Calculations on ScNi3 (Pmc21) with DFT-r2SCAN yield an atomic volume of 12.8 Å³/atom.
Calculations on Y3Pd7Si9 (C2) with DFT-r2SCAN yield an atomic volume of 17.7 Å³/atom.
Calculations on Ba4La6Si6O25 (#6) with DFT-r2SCAN yield an atomic volume of 15.4 Å³/atom.
As measured, CrSb (P63/mmc) has a volume of 19.88 Å³/atom (diffraction). With r2SCAN+rVV10, we obtain for NiAs-type CrSb (P63/mmc) an atomic volume of 20.6 Å³/atom.
Calculations on Sr8Ru15P16 (#115) with DFT-r2SCAN yield an atomic volume of 18.8 Å³/atom.
In the lab, Co(H2PO2)Cl·H2O (Pbca) shows a volume of 11.50 Å³/atom (diffraction). Calculations on Co(H2PO2)Cl·H2O (#61) with r2SCAN+U+rVV10 yield an atomic volume of 11.2 Å³/atom.
Calculations on Ti2Ru5OsAl4 (#164) with SCAN yield an atomic volume of 13.5 Å³/atom.
As measured, NbAs (I41md) has a volume of 17.39 Å³/atom (diffraction). Calculations on NbAs (Pmmn) with DFT-PBEsol yield an atomic volume of 17.0 Å³/atom.
With r2SCAN+rVV10, we obtain for SrMgSi2S6 (#140) an atomic volume of 23.6 Å³/atom.
With r2SCANh, we obtain for HgCd15Ge16N32 (P1) an atomic volume of 13.0 Å³/atom.
With r2SCAN+rVV10, we obtain for Ni3SnBi (#62) an atomic volume of 15.5 Å³/atom.
Calculations on LiDyOF2 (Cmcm) with DFT-r2SCAN yield an atomic volume of 11.6 Å³/atom.
Experiment gives Cd3(BO3)2 (Pnnm) a volume of 11.70 Å³/atom (290 K, diffraction). Calculations on Cd3(BO3)2 (Pnnm) with DFT-HSE06 yield an atomic volume of 11.8 Å³/atom.
Calculations on Hf4TlC3Bi (#11) with DFT-PBEsol yield an atomic volume of 16.6 Å³/atom.
With DFT-r2SCAN, we obtain for Na3La8CuNb4O24 (#2) an atomic volume of 13.7 Å³/atom.
With DFT-r2SCAN, we obtain for La2AlGeO6 (#12) an atomic volume of 12.0 Å³/atom.